{"formula": "B20 CoSi", "sg": "P213", "xc": "DFT (PBE)", "lowest q = 0 optical phonon frequency ν_opt (minus sign if imaginary) [cm^-1]": 189.6}
{"formula": "rhombohedral Mn3Co4", "sg": "R-3m", "case": "biaxial ε∥ = -1%, (0001) plane", "xc": "PET-OMat-S (machine-learned potential)", "volume [Å³ per atom]": 10.1}
{"formula": "Ge2SSe", "case": "sheet, +0.5% uniaxial strain in its plane, at right angles to a shortest lattice vector", "xc": "CHGNet 0.3.0 (machine-learned potential)", "remark": "doubtful: it relaxed to a cell whose proportions differ from the given one's by over 8%; without LO-TO splitting", "top zone-centre optical mode [cm^-1]": 231}
{"formula": "monoclinic Sn8S3Se3Te2", "sg": "Pm", "case": "in the Ge8S3Se3Te2 lattice", "xc": "rev-vdW-DF2", "mean NN distance [Å]": 2.706, "d_avg (Sn site to first-shell neighbours) [Å]": 2.744}
{"formula": "hexagonal MoReS2Se2", "sg": "P-6m2", "xc": "optB88-vdW", "volume [Å³ per atom]": 19.3}
{"formula": "tetragonal MnCoNi6", "sg": "P4/mmm", "case": "biaxial ε∥ = -0.8%, (001) plane", "xc": "DFT (PBE)", "electronic density of states near the Fermi level (within about 0.2 eV) [states/eV per atom]": 1.125, "spin polarisation near the Fermi level [%]": -60.99, "largest local magnetic moment (spin contribution) [Bohr magnetons]": 3.148}
{"formula": "Al4PAs2Sb", "sg": "Pmm2", "case": "+3% biaxial strain in the (001) plane, other dimensions held", "xc": "HSE06@PBE", "computed lowest direct band-gap energy E_dir [eV]": 1.524}
{"formula": "monoclinic HfCl4", "sg": "P2/c", "xc": "PBE0@PBE", "computed band gap Eg [eV]": 6.20}
{"formula": "monoclinic GaAlSb2", "sg": "Cm", "case": "uniaxial [001] strain of -0.8%", "xc": "DFT (PBE)", "electron effective mass [m_0]": 0.09}
{"formula": "cubic Pb4TeSe3", "sg": "Pm-3m", "xc": "optB86b-vdW", "volume [Å³ per atom]": 30.5}
{"formula": "cubic PtSb", "sg": "F-43m", "xc": "WC", "remark": "doubtful: it includes the strain energy of another functional's geometry", "formation energy per atom [eV atom⁻¹]": -0.04, "measured": "PtSb (P63/mmc): formation enthalpy = -105 kJ/mol (298.15 K, direct synthesis calorimetry)"}
{"formula": "cubic SrHfO3", "sg": "Pm-3m", "case": "under an applied pressure of 20 GPa", "xc": "HSE06@PBE", "computed band gap Eg [eV]": 5.72, "measured": "SrHfO3 (cubic perovskite, Pm-3m) at ambient pressure: band gap = 6.1 eV"}
{"formula": "rhombohedral TlBPAs", "sg": "R3m", "case": "(11-20) plane strained biaxially by -3%, remaining dimensions unchanged", "xc": "PET-OMAD-S (machine-learned potential)", "strain energy [meV per atom]": 23.10, "average in-plane normal stress (+ tensile, − compressive) [GPa]": -6.637}
{"formula": "monoclinic Mg2InVO6", "sg": "Cc", "case": "biaxial ε∥ = +2%, (001) plane", "xc": "DFT (r2SCAN)", "length of lattice vector a [Å]": 11.27, "unit-cell edge length b [Å]": 8.063, "lattice parameter c [Å]": 5.751, "density [g cm⁻³]": 4.263, "mean NN distance [Å]": 1.907, "shortest O–X distance (X in the first shell) [Å]": 1.716}
{"formula": "tetragonal Ca2HfZrO6", "sg": "P4/mmm", "xc": "HSE06@PBE", "computed lowest direct band-gap energy E_dir [eV]": 5.362}
{"formula": "AuGaS2", "sg": "P4/nmm", "case": "on the lattice of AuGaSe2", "xc": "PBE+D3(BJ)", "remark": "doubtful", "electronic density of states near the Fermi level (within about 0.2 eV) [states/eV per atom]": 0.273}